First-principles data

formula, symmetry, case, method, remark, result, expt.
TiGeO4, P21/c, -, r2SCAN meta-GGA, -, ε_s 130, -
SrNbO₃, "P4/mbm, tetragonal", -, r2SCAN meta-GGA, -, calculated band gap 0.0 eV, -
HfTiBeSi, "Amm2, orthorhombic", -, "a learned potential, on a structure that the potential relaxed and DFT didn't", -, "mean atomic volume of the structure optimised with a machine-learned potential and not with DFT 15.23 Å³ per atom; E_f (MLIP energy and geometry, not DFT-relaxed) -0.534 eV atom⁻¹; machine-learned force field energy above the hull of competing phases (MLFF-optimised geometry, not optimised by DFT) 92 meV per atom", -
Re₂AlB, "P6₃/mmc, hexagonal", -, r2SCAN meta-GGA, -, formation enthalpy -0.1 eV atom⁻¹, -
LaCoSi2, Cmcm, -, DFT (PBEsol), -, Allen–Dynes logarithmic average frequency 16.3 meV; London penetration depth λ_L in the clean limit 60 nm; superconducting coherence length in the clean limit 252 nm; Fermi-surface variation of the superconducting energy gap Δ 50 %; twice the first moment of the Eliashberg function α²F(ω) 247 meV², -
SrNiSi3, I4mm, -, DFT (PBEsol), -, resistivity of a square wire of width 8 nm at 300 K 26.9 μΩ-cm, -
SrSb2SeF, P21/m, -, r2SCAN+rVV10, -, cell volume per atom 24 Å³ per atom, -
cuprostibite (Cu₂Sb), -, compare: elements, DFT (PBEsol), -, electronic band gap from the PBE functional revised for solids (PBEsol) 0.00 eV, "band gap = 0 eV (a metal, no gap)"
BiAsSe3, R3m, -, r2SCAN+rVV10, without LO-TO splitting, ω_max(Γ) 220 cm-1, -
Sc₃Al₃Ge₂Si, "P6̄2m, hexagonal", -, DFT (PBEsol), -, cell volume per atom 17 Å³ per atom, -
SrFe₂Al₆Si₃, "P6/mmm, hexagonal", -, r2SCAN meta-GGA, -, cell volume per atom 16 Å³ per atom, -
Li₃Pt₂F, "R3̄m, rhombohedral", -, r2SCAN+rVV10, -, calculated density 10.25 g/cc; formation energy ΔE_cp relative to the most competing phases 33 meV per atom; cohesive energy per atom 4.43 eV atom⁻¹; density of states at the Fermi level 0.19 per eV per atom, -